Computed values

PBEsol gives orthorhombic perovskite ZrSrO₃ (Pnma) an energy relative to the Imma structure of -5.17 meV/atom.
PBE gives SnSi₃ (Pmn2₁) a volume of 24 Å³ per atom.
SevenNet-l3i5 (machine-learned potential) predicts that Ag₂ZnGe (Fm-3m) has a lowest optical phonon at the zone centre (negative if imaginary) of 65.92 cm⁻¹.
optB86b-vdW gives RhSi (P21/c) (-3.6% uniaxial strain along [001], other dimensions held) a computed band gap of 0.0 eV.
r2SCAN+rVV10 predicts that TaScO₄ (P2₁/c) has a hole mass (harmonic mean over directions) of 1.408 m_e.
AM05 predicts that CdAu₃ (Pm-3m) (at 3 GPa) (remark: without LO-TO splitting) has a highest zone-center phonon of 156 cm⁻¹.
r²SCAN predicts that SnZrHf₂O₈ (Pmm2) has a computed smallest direct gap of 3.535 eV.
PBE gives C54 TiSi₂ (Fddd) a volume of 14 Å³ per atom. Experimentally, TiSi2 (Fddd) has a volume of 14.14 Å³/atom (diffraction).